First-principles data

| Formula | Symmetry | Case | expt. | Functional | Remark | Vacuum work function [eV] |
|---|---|---|---|---|---|---|
| BaAgO2 (001) | Cmcm | 6.6 Å thick | - | DFT (PBE) | - | 3.6 |
| Co2HfSi2 | I4/mmm | (100) surface, 7.4 Å film | - | SCAN | - | 4.7 |
| ZrV2N3 (10-10) | P-3m1 | 10.5 Å thick | - | r2SCAN meta-GGA | - | 4.4 |
| PdSe2 (palladium diselenide) | Pa-3 | (001)-oriented surface, 12.4 Å thick | PdSe2 (puckered pentagonal layered, Pbca): work function 4.88 eV (film, 20 layers, Kelvin probe force microscopy) | WC | - | 4.9 |
| WN | - | (10-10) film, about 8 Å thick, with Ta for the outermost W | - | r2SCAN meta-GGA | - | 4.3 |
| RhCo | P-6m2 | (11-20) surface, 4.0 Å film | - | DFT (PBE) | - | 4.5 |
| TaMoN (100) | P4/nmm | 4.6 Å thick | - | DFT (PBE) | - | 4.1 |
| FeB | - | (001) film, about 7 Å thick, with Al for the outermost B | - | DFT (PBEsol) | - | 4.0 |
| MoN | P63/mmc | (11-20) surface, 4.3 Å film | MoN (phase not stated): work function 5.33 eV (capacitor top electrode material) | AM05 | - | 3.8 |
| ordered Sc0.8In0.2N (100) | C2/m | 13.8 Å thick | - | DFT (PBE) | - | 3.1 |
| AgSnTeSe (11-20) | R3m | 4.2 Å thick | - | DFT (PBE) | - | 4.9 |
| ordered ThSi0.5Ge0.5 (010) | Pmc2_1 | 17.6 Å thick | - | r2SCAN+rVV10 | - | 3.4 |
| beta-Sn | I41/amd | (100) surface, 17.8 Å film | work function 4.4 eV ((100) face) | DFT (PBE) | - | 4.0 |
| Fe2S3 (iron(III) sulfide) | R-3c | (0001)-oriented surface, 7.0 Å thick | - | DFT (PBE) | doubtful | 6.0 |
| TiCuAl (11-20) | P3m1 | 4.2 Å thick | - | rev-vdW-DF2 | - | 4.2 |
| TaVC2 | P4/mmm | (110) surface, 4.3 Å film | - | DFT (PBEsol) | - | 3.7 |
| CrSi (chromium monosilicide) | P2_13 | (001)-oriented surface, 6.8 Å thick | CrSi (P213): work function 3.47 eV (298 K) | DFT (PBE) | doubtful | 4.4 |
| TiPdSi2 (010) | Pmc2_1 | 14.3 Å thick | - | r2SCAN meta-GGA | - | 4.7 |
| ordered Ga0.5Al0.5N (11-20) | R-3m | 7.4 Å thick | - | DFT (PBE) | - | 4.6 |
| CoPdGe (100) | P4/nmm | 3.6 Å thick | - | r2SCAN meta-GGA | - | 4.7 |
| PdSn4 | Ccce | (001) surface, 9.8 Å film | - | DFT-LDA | - | 4.4 |
| ordered CoGe0.5Si0.5 (100) | P2_1 | 13.6 Å thick | - | DFT (PBE) | - | 4.5 |
| hcp Fe | P63/mmc | (0001) surface, 3.8 Å film | Fe (Im-3m): work function 4.67 eV | DFT-LDA | doubtful | 5.0 |
| MoPt2-type VNi2 (010) | - | 5.3 Å thick | - | DFT (PBEsol) | - | 4.1 |